Q: What does r²SCAN+rVV10 give for the (312) surface of Cu2CdIn2Se5 in #8?
A: The surface energy is 0.53 J/m2.

Task: estimate the r²SCAN+rVV10 result for GeAs4Te7 in #164.
Answer: density 6.30 g/cm³, energy above competing phases 21 meV/atom and cohesive energy 2.82 eV/atom

Q: What does r²SCAN give for Vac_Mg⁰ in MgAuZn2 in #139?
A: The change of the net moment by a vacancy is 0.00 μB.

Task: estimate the r²SCAN+rVV10 result for CaMnC in P42/nnm.
Answer: bulk modulus 73 GPa

Task: estimate the r²SCAN result for Hf3BTe3 in P21/m.
Answer: volume 23.5 Å³/atom

Q: What does r²SCAN+rVV10 give for Pt3Bi4Te2 in #157?
A: The volume is 26.3 Å³/atom.

Q: What does a search for surface states (r²SCAN) give for ZrW2O8 in C2/c (remark: may differ on a face or cut of like energy)?
A: The calculated reach of empty surface states into the gap is 0.00 eV, the calculated reach of filled surface states into the gap is 0.26 eV and the calculated part of the gap that surface states fill is 0.26 eV.

Q: What does r²SCAN give for chalcopyrite copper gallium diselenide?
A: The electronic permittivity by r2SCAN is 9.45.
Measurements on it find an electronic permittivity of 7.3 (298 K, from refractive index squared).

Q: What does HSE06 give for BiInSe3 in R3m?
A: The calculated band gap is 1.22 eV.
In the lab, BiInSe3 (alloy, R-3m) shows a band gap of 0.85 eV (film, optical).

Task: estimate the r²SCAN result for a single aluminum impurity atom in ordered Hf0.5Zr0.5C in #123.
Answer: heat of solution of Al 2.02 eV, heat of solution of Al at saturation 2.54 eV and change of volume by one atom of Al -4.9 Å³

Task: estimate the r²SCAN result for Ca3ZnMnO6 in #167.
Answer: net magnetic moment 0.00 μB/atom

Q: What does r²SCAN give for the (211) surface of B2 LuAu?
A: The work function is 3.39 eV.

Task: estimate the the study of adsorption in HSE06+D4 (starting from r²SCAN's structures) result for the (001) surface of Ba2MnGe2O7 in P-421m.
Answer: adsorption energy of CO by HSE06+D4 -0.36 eV, adsorption energy of H2O by HSE06+D4 -1.10 eV and adsorption energy of CO less that of H2O by HSE06+D4 0.74 eV

Q: What does r²SCAN give for Tm2Ni12As7 in #174 (remark: 4f moments left out)?
A: The net magnetic moment is 0.00 μB/atom.

Q: What does an estimate of Ce³⁺'s light (r²SCAN+U ΔSCF and a learned potential's force constants, scaled to measurement) give for potassium yttrium pyrophosphate in #11?
A: The estimated energy of Ce³⁺'s 5d-4f emission is 3.79 eV.

Q: What does r²SCANh give for Be8Sn7SiAs12P4 in #1?
A: The calculated band gap is 1.49 eV.

Task: estimate the r²SCAN result for ScNi2Ge3 in I4/mmm.
Answer: bulk modulus 127 GPa

Q: What does r²SCAN give for BaMnTeO6 in #149?
A: The calculated band gap is 2.77 eV.

Task: estimate the r²SCAN result for the (001) surface of Ba2Nb5O9 in #123 (remark: on the BaO side of (001), N next to Ba, H to Ba and O).
Answer: barrier to splitting adsorbed NH3 in r2SCAN 0.42 eV and transition-state energy for splitting NH3 in r2SCAN -0.142 eV

Q: What does r²SCAN+rVV10 give for ordered PbSe0.75S0.25 in #123?
A: The shear modulus is 31 GPa and the Young's modulus is 78 GPa.

Q: What does r²SCAN+rVV10 give for MgGa2SnAs4 in I-4?
A: The volume is 24.8 Å³/atom.

Q: What does r²SCAN give for the (10-11) surface of NiAs-type nickel(II) telluride?
A: The adsorption energy of whole CO2 in r2SCAN is -0.11 eV.

Task: estimate the r²SCAN+rVV10 result for the (110) surface of K2AgBiCl6 in #225 (remark: perhaps lowered by a distortion).
Answer: surface energy 0.22 J/m2

Task: estimate the band alignment in G0W0 (on r²SCAN's bands) result for the (110) surface of zinc-blende cadmium sulphide.
Answer: ionisation energy by G0W0 7.18 eV and electron affinity by G0W0 at the most stable face 4.85 eV
When CdS (P63mc) is measured, the electron affinity is 4.5 eV (approximate value). When CdS (phase not stated) is measured, the ionisation energy is 6.7 eV (single crystal, (110) face, 1x1 surface).